Calculated properties

As measured, TiSi2 (Fddd) has a volume of 14.14 Å³/atom (diffraction).
Task: estimate the DFT (r2SCAN) result for C54 TiSi2 in Fddd.
Answer: volume 14 Å³/atom

Task: estimate the DFT (r2SCAN) result for ScTaRu2 in Fm-3m.
Answer: modulus of rigidity (G) 111 GPa and Young modulus 286 GPa

Task: estimate the r2SCAN+U result for Fe3O2(O2)3 in R-3m.
Answer: largest atomic magnetic moment 3.86 Bohr magnetons, magnetization 0.00 T, spin polarization ratio at the Fermi energy (absolute value) 0.00 % and FM stabilisation energy against the most favourable competing order -168 meV per magnetic atom

Q: What does DD-RSH-CAM with spin-orbit coupling give for SrCa(O2)2 in P4/mmm?
A: The calculated band gap is 6.9 eV.

Q: What does HSE06+D3 give for SrSeO3 in Pnma?
A: The HSE06 Raman efficiency of the most intense line above 50 cm⁻¹ is 206.1 10⁻⁹ per cm and steradian, the HSE06 Raman efficiency summed over all non-longitudinal modes above 50 cm⁻¹ is 593.0 10⁻⁹ per cm and steradian, the area of the most intense Raman band as a percentage of the total spectral area (HSE06) is 35 % and the maximum phonon frequency ω_max at Γ (HSE06, no NAC) is 859 cm-1.

Task: estimate the r2SCAN, quasi-harmonic to first order result for LaIrP in I41md.
Answer: mean linear thermal expansion coefficient at 300 K from r2SCAN 8.5 ppm/°C, r²SCAN mean coefficient of linear thermal expansion (CLTE) between 300 and 1000 K 9.0 ppm/°C, average Grüneisen parameter at 300 K (r2SCAN) 1.78 and isochoric temperature derivative of pressure at 300 K from r2SCAN 3.42 MPa/K

Task: estimate the r2SCAN+U result for MnCr2O8 in P-3.
Answer: bulk elastic modulus 20 GPa

Task: estimate the HSE06+D3 result for Au2O(SeO3)2 in Pba2.
Answer: magnetic moment 0.0 μB per atom

Task: estimate the r2SCAN, with independent particles result for Sc7Sn3N2 in I4/mmm.
Answer: optical constant k of the film at 365 nm 2.13 and thin-film refractive index (n) at λ = 365 nm 2.72

Q: What does hybrid DFT (HSE06) give for ordered ZnSn0.5Si0.5N2 in Pmn2_1?
A: The calculated band gap is 2.5 eV.

Task: estimate the DFT (r2SCAN) result for ScTi2N in Cmmm.
Answer: ρ_calc 4.25 g cm⁻³, energy above the lowest-energy combination of other phases 77 meV/atom, atomisation energy per atom 5.57 eV atom⁻¹ and density of states at the Fermi level 0.88 per eV per atom

Task: estimate the hybrid DFT (HSE06) result for AgZn2InS4 in I-42m.
Answer: lattice thermal conductivity along the most conductive direction at 300 K from the Boltzmann transport equation with HSE06 5.03 W m-1 K-1